Computed values

| Formula | Symmetry | Method | Result | experiment |
|---|---|---|---|---|
| Cd2OSe | I-42d | MACE-MPA-0 (machine-learned potential) | elastic constant C44 26.72 GPa; Poisson's ratio (Voigt–Reuss–Hill average) 0.380; isotropic aggregate VP 3.778 km/s; polycrystalline shear wave velocity 1.664 km/s; θD^el 198.8 K | - |
| kesterite-type Cu₂ZnGeSe₄ | - | PET-MAD-S 1.6 (machine-learned potential) | elastic constant C44 37.94 GPa; largest normal-mode wavenumber at the simulation cell's Brillouin-zone center 239.5 cm^-1; Poisson's ratio (Voigt–Reuss–Hill average) 0.309; isotropic aggregate VP 4.220 km/s; polycrystalline shear wave velocity 2.218 km/s; θD^el 264.1 K | Cu2ZnGeSe4 (I-42m): Debye temperature 260 K (polycrystal, from elastic constants, from ultrasonic pulse-echo speeds of sound) |
| SrPtWO₆ | P312, No. 149 | PET-OMAD-S (machine-learned potential) | elastic constant C44 38.19 GPa; Poisson's ratio (Voigt–Reuss–Hill average) 0.338; isotropic aggregate VP 4.533 km/s; polycrystalline shear wave velocity 2.244 km/s; θD^el 311.1 K | - |
| Hf₆AlAs₂ | P6̄2m, No. 189 | SevenNet-l3i5 (machine-learned potential) | elastic constant C44 53.68 GPa; Poisson's ratio (Voigt–Reuss–Hill average) 0.375; isotropic aggregate VP 3.768 km/s; polycrystalline shear wave velocity 1.687 km/s; θD^el 209.3 K | - |
| RuRh₂NiAl₄ | P4mm, No. 99 | SevenNet-0 (machine-learned potential) | elastic constant C44 56.10 GPa; Poisson's ratio (Voigt–Reuss–Hill average) 0.382; isotropic aggregate VP 5.742 km/s; polycrystalline shear wave velocity 2.506 km/s; θD^el 356.6 K | - |
| Cs₂Y₂S₃Te | P3m1, No. 156 | PET-OMAD-S (machine-learned potential) | elastic constant C44 22.72 GPa; Poisson's ratio (Voigt–Reuss–Hill average) 0.254; isotropic aggregate VP 3.924 km/s; polycrystalline shear wave velocity 2.255 km/s; θD^el 240.2 K | - |
| reidite (ZrSiO₄) | I4₁/a, No. 88 | r2SCAN | elastic constant C44 100.4 GPa; Poisson's ratio (Voigt–Reuss–Hill average) 0.297; isotropic aggregate VP 8.848 km/s; polycrystalline shear wave velocity 4.758 km/s; θD^el 737.4 K | ZrSiO4 (I41/amd): Debye temperature 718 K (single crystal, from elastic constants, mean sound speed from measured single-crystal elastic constants); ZrSiO4 (zircon, I41/amd): Poisson's ratio 0.25 (298 K), transverse speed of sound 4.828 km/s (single crystal, 298 K, Hill average from single-crystal elastic constants, ultrasonic pulse); ZrSiO4 (zircon, metamict): longitudinal speed of sound 8.308 km/s (single crystal, 298 K, metamict (radiation-damaged), Hill average from single-crystal elastic constants, ultrasonic pulse) |
| Zr3RhNi2Ga3 | P-62m | MACE-MPA-0 (machine-learned potential) | elastic constant C44 81.48 GPa; Poisson's ratio (Voigt–Reuss–Hill average) 0.339; isotropic aggregate VP 5.240 km/s; polycrystalline shear wave velocity 2.584 km/s; θD^el 340.6 K | - |
| Hg₂Zn₃SeTe₄ | R3m, No. 160 | PBEsol | elastic constant C44 17.02 GPa; Poisson's ratio (Voigt–Reuss–Hill average) 0.325; isotropic aggregate VP 3.310 km/s; polycrystalline shear wave velocity 1.685 km/s; θD^el 182.4 K | - |
| Zr₄Al | I4/m, No. 87 | EAM (force field) | elastic constant C44 39.95 GPa; Poisson's ratio (Voigt–Reuss–Hill average) 0.384; isotropic aggregate VP 4.465 km/s; polycrystalline shear wave velocity 1.935 km/s; θD^el 230.3 K | - |
| AuAsO₄ | I4̄, No. 82 | PBEsol | elastic constant C44 27.04 GPa; Poisson's ratio (Voigt–Reuss–Hill average) 0.242; isotropic aggregate VP 3.721 km/s; polycrystalline shear wave velocity 2.171 km/s; θD^el 299.8 K | - |
| CsAuO | I4/mmm | MACE-MPA-0 (machine-learned potential) | elastic constant C44 5.97 GPa; Poisson's ratio (Voigt–Reuss–Hill average) 0.337; isotropic aggregate VP 2.254 km/s; polycrystalline shear wave velocity 1.118 km/s; θD^el 122.3 K | - |